Calculated properties

We ran HSE06 on trigonal Fr2BiF6 (P-3m1, #164) and found that its calculated Eg^dir is 1.62 eV and its calculated band gap with SOC is 1.45 eV.
When tetragonal CuZn2AlSe4 (I-42m, #121) is calculated with GW (G0W0 from r2SCAN), the calculated Eg^dir is 2.45 eV, the calculated band gap with SOC is 2.42 eV and the calculated smallest direct gap including spin–orbit coupling (SOC) is 2.42 eV.
When orthorhombic Cu2ZnSiSe2S2 (Fmm2, #42) is calculated with GW (G0W0 from r2SCAN), the calculated Eg^dir is 2.07 eV, the calculated band gap with SOC is 2.06 eV and the calculated smallest direct gap including spin–orbit coupling (SOC) is 2.06 eV.
We ran GW (G0W0 from r2SCAN) on trigonal SrAg2Se2 (P-3m1, #164) and found that its calculated Eg^dir is 1.80 eV, its calculated band gap with SOC is 1.71 eV and its calculated smallest direct gap including spin–orbit coupling (SOC) is 1.71 eV.
When triclinic Fe(O2)F2 (P-1, #2) is calculated with HSE06, the calculated Eg^dir is 2.94 eV.
Experimentally, La2CuSbS5 (Ima2) has a band gap of 2.06 eV. We ran GW (G0W0 from r2SCAN) on orthorhombic La2CuSbS5 (Ima2, #46) and found that its calculated Eg^dir is 2.51 eV, its quasi-particle pole strength at the valence band top is 0.73, its quasiparticle weight at the conduction band minimum is 0.78, its calculated band gap with SOC is 2.38 eV and its calculated smallest direct gap including spin–orbit coupling (SOC) is 2.44 eV.
When tetragonal Ti2TaO6 (P4_2nm, #102) is calculated with r2SCAN+U, the calculated Eg^dir is 0.97 eV and the calculated band gap with SOC is 0.88 eV.
We ran GW (G0W0 from r2SCAN) on IrAs3 (Im-3) and found that its calculated Eg^dir is 0.65 eV, its quasi-particle pole strength at the valence band top is 0.77, its quasiparticle weight at the conduction band minimum is 0.75, its calculated band gap with SOC is 0.68 eV and its calculated smallest direct gap including spin–orbit coupling (SOC) is 0.68 eV.
We ran GW (G0W0 from HSE06) on monoclinic Cu2CdSnSe3S (Cm, #8) and found that its calculated Eg^dir is 0.97 eV.
We ran GW (G0W0 from r2SCAN) on AgBiSeS (P63mc) and found that its calculated Eg^dir is 1.65 eV, its calculated band gap with SOC is 1.01 eV and its calculated smallest direct gap including spin–orbit coupling (SOC) is 1.15 eV.
We ran GW (G0W0 from r2SCAN) on Cu2GaAlS4 (I-4) and found that its calculated Eg^dir is 2.69 eV, its calculated band gap with SOC is 2.69 eV and its calculated smallest direct gap including spin–orbit coupling (SOC) is 2.69 eV.
When CuHg2BS4 (I-4) is calculated with GW (G0W0 from r2SCAN), the calculated Eg^dir is 1.10 eV, the calculated band gap with SOC is 1.09 eV and the calculated smallest direct gap including spin–orbit coupling (SOC) is 1.09 eV.
We ran GW (G0W0 from HSE06) on AgCdInSe3 (Cm) and found that its calculated Eg^dir is 1.17 eV, its calculated band gap with SOC is 1.15 eV and its calculated smallest direct gap including spin–orbit coupling (SOC) is 1.15 eV.
We ran GW (G0W0 from r2SCAN) on tetragonal CuGa2AsTe2 (I-4m2, #119) and found that its calculated Eg^dir is 0.97 eV, its calculated band gap with SOC is 0.83 eV and its calculated smallest direct gap including spin–orbit coupling (SOC) is 0.83 eV.
Experimentally, CuAlSe2 (I-42d) has a band gap of 2.7 eV (chalcopyrite, direct). We ran G0W0 from r2SCAN on chalcopyrite copper aluminum diselenide (r²SCAN-relaxed geometry) and found that its calculated Eg^dir is 2.44 eV.
When Cu2ZnSiS4 (wurtz-stannite, Pmn21) is measured, the smallest direct gap is 3.32 eV (300 K). When Cu2ZnSiS4 (α, orthorhombic) is measured, the band gap is 3.04 eV. We ran GW (G0W0 from r2SCAN) on wurtzite-kesterite copper zinc silicon sulfide and found that its calculated Eg^dir is 3.09 eV, its calculated band gap with SOC is 3.08 eV and its calculated smallest direct gap including spin–orbit coupling (SOC) is 3.08 eV.